Simulation summary

[DFT-PBEsol] InGaPAs (space group R3m): theoretical direct gap Eg,dir = 0.185 eV
[hybrid DFT (HSE06)] magnesium sulfide (MgS₂) (space group R3̄m), (112̄0) surface plane, 9.8 Å film: theoretical direct gap Eg,dir = 2.361 eV
[LDA (VWN)] BP (space group P-6m2), sheet, 2 layers: theoretical direct gap Eg,dir = 0.724 eV; vs expt.: BP (F-43m): smallest direct gap 4.25 eV (film, photo- and electroreflectance)
[HSE06@PBE] Ge₂Sb₂Se₅ (space group P3̄m1): theoretical direct gap Eg,dir = 0.467 eV